First-principles data

| compound | space group | case | functional | remark | result | measured |
|---|---|---|---|---|---|---|
| (0001) Cu1 Ir1 surface | P63/mmc | slab: large | r2SCAN meta-GGA | - | r²SCAN adsorption energy of H2O -0.70 eV; r²SCAN adsorption energy of NH3 -1.38 eV; ΔEad(H2O) − ΔEad(NH3) from DFT with r²SCAN 0.68 eV | - |
| (001) La22 O1 Te46 Th1 Y1 surface | P1 | - | RPBE | on the OTe11 side of (001), N next to La, H to O | final-state energy EFS for NH3 dissociation (adjacent fragments, RPBE) 0.42 eV | - |
| ZrCrSi | P4/nmm | - | r2SCAN meta-GGA | - | magnetization M 0.00 μB per atom | - |
| Nb2 S6 Zr1 | P63/mcm | - | r2SCAN+rVV10 | - | compression modulus 46 GPa | - |
| TlAsF6 (thallium hexafluoroarsenate) | R-3m | - | r2SCAN meta-GGA | - | calculated VBM–CBM gap 5.38 eV | - |
| ordered In0.25Al0.75P | I-42m | - | r2SCAN meta-GGA | - | magnetization M 0.00 μB per atom | - |
| F6 Pb4 S1 | R-3m | - | r2SCAN+rVV10 | - | compression modulus 75 GPa | - |
| Al2 Bi1 Ir1 Pd2 | P4/nmm | compare: mixture | DFT-LDA | - | LDA equilibrium volume 16.50 Å³/atom; LDA formation energy -0.716 eV/atom | - |
| As1 S1 Th1 | P4/nmm | - | r2SCAN meta-GGA | - | E_f -1.76 eV/atom | - |
| Co2 Ge3 Te1 | P21/c | - | r2SCAN meta-GGA | - | maximum local magnetic moment 0.88 μB; magnetization 0.11 T; magnitude of the spin polarisation P at the Fermi energy 46 %; ferromagnetic stabilization energy relative to the lowest competing magnetic order 7 meV per magnetic atom | - |
| B2 Nd1 O6 Sc1 | R-3 | - | r2SCAN meta-GGA | - | compression modulus 152 GPa | - |
| Be1 Mg2 Te4 Zn1 | I-4 | - | HSE06 hybrid DFT | - | calculated VBM–CBM gap 3.06 eV | - |
| BaTa2O6 (barium metatantalate) | Pbam | - | HSE06 hybrid DFT | - | calculated VBM–CBM gap 4.46 eV | BaTa2O6 (orthorhombic): band gap = 4.1 eV |
| ordered Mg0.5Zn0.5Se | Pmc21 | - | r2SCAN meta-GGA | - | volume 24.5 Å³/atom | - |
| (130) Mo1 O7 Re1 Tl1 surface | Cmc21 | - | r2SCAN+U+rVV10 | perhaps lowered by a distortion | surface energy per unit area 0.44 J m-2 | - |
| Sb2Se3 (antimony triselenide) | P21/m | - | r2SCAN+rVV10 | - | volume 28.6 Å³/atom | Sb2Se3 (Pnma): volume = 26.92 Å³/atom (diffraction) |
| Cu2 Ge1 Se4 Sr1 | Ama2 | - | r2SCAN meta-GGA | - | magnetization M 0.00 μB per atom | - |
| ordered Rb0.5K0.5F | P63/mmc | start: r²SCAN | G0W0@r2SCAN | - | minimum direct G0W0 band gap (r2SCAN starting point) 10.12 eV; difference between the direct and fundamental band gaps (G0W0 from r2SCAN) 0.00 eV | - |
| NbCl5 | C2/m | - | r2SCAN+rVV10 | - | volume 26.0 Å³/atom | volume = 26.79 Å³/atom (diffraction) |
| ordered CaTe0.2Se0.8 | R-3m | - | r2SCAN+rVV10 | - | E_f -2.24 eV/atom | - |
| Be1 Rb2 Se2 Si1 Te2 | Cc | - | r2SCAN+rVV10 | - | E_f -0.90 eV/atom | - |
| Cr1 O6 W1 | P21/c | - | r2SCAN+rVV10 | - | E_f -1.96 eV/atom | - |
| Nb6 Se1 Sn1 | Pmma | - | r2SCAN meta-GGA | - | density 8.23 g/cm^3; cohesive energy of the solid 5.76 eV/atom; density of states at the Fermi level 0.758 per eV per atom | - |
| K4 Mo2 O9 | P1 | - | HSE06 hybrid DFT | - | E_f -1.91 eV/atom | - |
| ordered GaSe0.5S0.5 | P63mc | - | r2SCAN meta-GGA | - | magnetization M 0.00 μB per atom | - |
| Al2 Bi1 Sb1 | I-42d | Al-site Be (Be_Al) | a hydrogen-like model (on r2SCAN+rVV10's band mass) | a hydrogen-like estimate | distance of the deepest charge transition level from the closer band edge 0.03 eV; EA − EV of the dopant 0.03 eV | - |
| (11-20) O3 Ti1 V1 surface | R3c | - | r2SCAN meta-GGA | - | E_vac − E_VBM 4.27 eV | - |
| (001) Be3 Ge1 N5 P1 surface | C2 | - | r2SCAN meta-GGA | - | surface energy per unit area 2.57 J m-2 | - |
| Ag2 F4 O2 Te1 | Pbcn | - | r2SCAN meta-GGA | - | magnetization M 0.00 μB per atom | - |
| HgZn7Sb16F64 | C2/m | - | HSE06 hybrid DFT | - | calculated Eg (with SOC) 4.49 eV | - |
| Al8 Lu3 Sc1 | R3m | - | r2SCAN meta-GGA | - | G 75 GPa; Young modulus 176 GPa | - |
| Sr4PdSe3 | Pm-3m | - | G0W0@r2SCAN (with r2SCAN's spin-orbit coupling added) | - | calculated G0W0+SOC direct band gap 3.13 eV; calculated difference between the direct and fundamental band gaps (G0W0+SOC) 0.03 eV | - |